First-principles data

BLYP run on Ti2VHfO8 in #89 finished: largest spin moment on one atom = 1.030 μB
PBE+U run on VLi2NaO3 in #136 finished: largest spin moment on one atom = 1.780 μB
PBE run on Ni3MnC3 in #62 finished: largest spin moment on one atom = 2.820 μB
PBE+U run on In3TlMn2O8 in #160 finished: largest spin moment on one atom = 4.600 μB
r2SCAN run on V2MgO4 in #141, (001) in-plane biaxial strain of +1% (remark: doubtful: differences from other cells or methods may come from unequal k-meshes, smearings or other settings) finished: largest spin moment on one atom = 1.435 μB; vs experimental value: unstrained V2MgO4 (I41/amd): ordered moment = 0.7 μB (for V, neutron diffraction)
PBEsol run on Fe2Co4CdSi in R-3m, on the lattice of Fe2Co4ZnSi finished: largest spin moment on one atom = 2.682 μB
LDA run on ordered FeCo2In0.5Al0.5 in #166, (0001) in-plane biaxial strain of +2.4% finished: largest spin moment on one atom = 2.892 μB
r2SCAN run on In2CrF4 in I4/mmm (remark: doubtful) finished: largest spin moment on one atom = 2.861 μB
revPBE run on CrN in #139, (001) in-plane biaxial strain of +1% finished: largest spin moment on one atom = 2.000 μB; vs experimental value: unstrained CrN (orthorhombic, Pnma): ordered moment = 2.4 μB (for Cr)
PBE+U run on FeBi2O4 in P4/ncc finished: largest spin moment on one atom = 3.730 μB
PBEsol run on Co3MnLi4O8 in #166, (0001) in-plane biaxial strain of -3% finished: largest spin moment on one atom = 2.100 μB
LDA run on ZnCr2Se4 in Fd-3m finished: largest spin moment on one atom = 3.207 μB; vs experimental value: ordered moment = 3 μB (for Cr, 4.2 K)